{"formula": "Sc2BC2", "sg": "I4/mmm", "case": "neutral C vacancy defect, 25-atom cell", "xc": "GGA-PBEsol", "density of states within about 0.4 eV of the Fermi level [states/eV per atom]": 0.386}
{"formula": "SrZn2Si2", "sg": "Imm2", "xc": "LDA", "density of states within about 0.2 eV of the Fermi level [states/eV per atom]": 0.252}
{"formula": "zinc-blende GaN", "sg": "F-43m", "case": "Sn substituting for N, 1 in 27", "xc": "LDA", "remark": "doubtful: it includes the strain energy of another functional's geometry", "substitution energy [eV]": 9.04}
{"formula": "ordered PtNiGe0.5Si0.5", "sg": "P3m1", "case": "(11-20) facet, 7.8 Å film", "xc": "SevenNet-l3i5 (machine-learned potential)", "surface energy [J/m²]": 1.36}
{"formula": "LaAlO3", "sg": "I4/mcm", "xc": "SevenNet-l3i5 (machine-learned potential)", "formation energy [eV per atom]": -3.31, "lab value": "La2Al2O6 (R-3c): formation enthalpy = -3588 kJ/mol (298 K)"}
{"formula": "ordered Ba0.75Sr0.25", "sg": "Fm-3m", "xc": "GGA-PBEsol", "density [g/cm³]": 3.677, "mean distance to the nearest neighbour [Å]": 4.185, "lattice constant a [Å]": 9.664, "mean distance from Ba to its 8 nearest neighbours [Å]": 4.185, "mean distance from Sr to its 8 nearest neighbours [Å]": 4.185}
{"formula": "paraelectric lithium metatantalate", "xc": "HSE06@PBE", "calculated band gap [eV]": 5.09, "lab value": "LiTaO3 (near-stoichiometric ferroelectric LiTaO3, R3c): optical gap = 4.7 eV (UV-visible-NIR absorption)"}
{"formula": "MnCu", "sg": "R-3m", "xc": "GGA-PBE", "remark": "not the ground state", "volume [Å³ per atom]": 12.3}
{"formula": "CuInAlO4", "sg": "R3m", "case": "neutral Al antisite on the Cu site, 28-atom cell", "xc": "BLYP", "remark": "doubtful", "density of states within about 0.4 eV of the Fermi level [states/eV per atom]": 0.233, "spin polarisation near the Fermi level [%]": -78.17}
{"formula": "rutile cobalt difluoride", "case": "(100) facet, 11.5 Å film", "xc": "PBE+U", "magnetic moment [μB per atom]": 1.00}
{"formula": "Li2O", "sg": "Fm-3m", "case": "(110) surface, 4.9 Å film", "xc": "GGA-PBE", "mean distance to the nearest neighbour [Å]": 1.948, "distance between the film's outermost nuclei [Å]": 3.209, "shortest distance between two atoms [Å]": 1.941}
{"formula": "ordered AlP0.8As0.2", "sg": "I-4", "case": "(100) facet, 8.8 Å film", "xc": "HSE", "electron affinity [eV]": 4.46}
{"formula": "ordered Al0.5Ga0.5N", "sg": "P3m1", "case": "(11-20) facet, 4.7 Å film", "xc": "GGA-PBEsol", "ionization energy [eV]": 5.52}
{"formula": "ordered GaP0.375As0.375Sb0.25", "sg": "Pm", "case": "neutral As antisite on the Ga site (site 2 of 8), 32-atom cell, from the pure elements", "xc": "GGA-PBEsol", "remark": "doubtful", "formation energy [eV]": 1.76}
{"formula": "MoVS4", "sg": "P-6m2", "case": "Bi substituting for Mo, 1 in 4", "xc": "GGA-PBE", "density of states within about 0.4 eV of the Fermi level [states/eV per atom]": 0.481, "spin polarisation near the Fermi level [%]": -18.59, "net spin moment of the cell [μB]": 2.631, "largest spin moment on one atom [μB]": 0.660}
{"formula": "Sn2S3Te", "sg": "P3m1", "case": "Sb substituting for Te, 1 in 4", "xc": "vdW-DF", "density of states within about 0.4 eV of the Fermi level [states/eV per atom]": 0.251}
{"formula": "MoGeSi", "sg": "I4mm", "case": "(110) facet, 11.6 Å film", "xc": "WC", "density of states within about 0.2 eV of the Fermi level [states/eV per atom]": 0.551}
{"formula": "MgHg2S3", "sg": "P3m1", "case": "(11-20) facet, 4.1 Å film", "xc": "HSE06@PBE", "calculated band gap [eV]": 2.75}
{"formula": "Ag6AlSn", "sg": "Pmm2", "case": "Cu substituting for Ag (site 4 of 4), 1 in 24", "xc": "GGA-PBE", "density of states within about 0.4 eV of the Fermi level [states/eV per atom]": 0.291}
{"formula": "Cs2SnICl5", "sg": "I4mm", "xc": "rSCAN", "remark": "doubtful: it includes the strain energy of another functional's geometry", "energy of mixing from Cs2SnI6 and Cs2SnCl6 in the Fm-3m structure [meV/atom]": 15.63}
{"formula": "K4AgAuSb2", "sg": "C2/m", "xc": "PET-MAD-S 1.6 (machine-learned potential)", "formation energy [eV per atom]": -0.57}
{"formula": "ordered MgS0.5Se0.5", "sg": "R3m", "case": "neutral Se antisite on the S site (site 2 of 2), 32-atom cell, from the pure elements", "xc": "GGA-PBEsol", "formation energy [eV]": 0.40}
{"formula": "B1 vanadium(IV) carbide", "xc": "GGA-PBEsol", "volume [Å³ per atom]": 8.7, "lab value": "volume = 9.14 Å³/atom (diffraction)"}
{"formula": "ordered SbTe0.5Se0.5", "sg": "P3m1", "case": "Cl substituting for Te (site 2 of 3), 1 in 9", "xc": "LDA", "calculated gap between filled and empty levels [eV]": 0.000}